Calculated properties

DFT-PBEsol run on TiZrHfN3(010) surface [Imm2, orthorhombic], 6.7 Å thin film finished: work function φ = 2.46 eV
rev-vdW-DF2 run on GeBiSbSe4 [R3m, rhombohedral], neutral vacancy on the Se sublattice (VSe) (next to 3 Sb), cell size N_atoms = 28 finished: calculated largest spacing between adjacent energy levels near the Fermi level = 0.357 eV, calculated energy gap between occupied and unoccupied states = 0.357 eV
DFT-r2SCAN run on epsilon-FeSi-type NiSi(001) surface, 8.9 Å thin film (remark: doubtful: it includes the strain energy of another functional's geometry) finished: specific surface energy = 0.94 J m⁻²
HSE06@PBE run on MgZnO2 [I41/amd], (001) surface, 8.6 Å film finished: calculated minimum direct band gap = 4.131 eV [lab value: MgZnO2 (alloy, P63mc): band gap = 4.5 eV (film)]
PET-OMat-S (machine-learned potential) run on ZnNiLa [P31m, trigonal], Ni-site Cu (CuNi) (6-fold site), 1 out of 9 finished: substitutional energy = 0.32 eV
PBE+D3(BJ) run on 3R-MoSSe, sheet, layer count 2 finished: energy of cleavage = 0.61 J m⁻²
PBE+D3(BJ) run on Al2SbAs [P4mm, tetragonal] finished: a-axis length = 4.115 angstrom, c = 5.474 angstrom, theoretical density = 4.489 g/cc, ⟨d_NN⟩ = 2.613 angstrom, average layer spacing d_avg = 5.474 angstrom
PET-OMat-S (machine-learned potential) run on W2MoN3 [P-6m2], neutral C interstitial, 24-atom cell, from the pure elements finished: formation energy = 3.00 eV
DFT-PBE run on InY2N3 [Immm, orthorhombic], neutral vacancy on the In sublattice (VIn), cell size N_atoms = 30 finished: mean radial displacement of the defect's first coordination shell (positive outward) = 0.165 angstrom, maximum host-atom displacement = 0.197 angstrom
DFT-r2SCAN run on NiPtCoFe(110) surface [P4mm, tetragonal], 7.3 Å thin film finished: net spin moment = 1.53 μ_B/atom
DFT-PBEsol run on SnGeSeTe [R3m, rhombohedral] (remark: doubtful: it includes the strain energy of another functional's geometry) finished: formation enthalpy = -0.24 eV per atom
DFT-PBE run on Heusler MnNi2Ge [Fm-3m] finished: electronic density of states near the Fermi level (within about 0.2 eV) = 0.661 states/eV per atom, average v_F = 4.111 10⁵ m/s, spin polarization near the Fermi level = -23.46 %, maximum local spin moment = 3.379 Bohr magnetons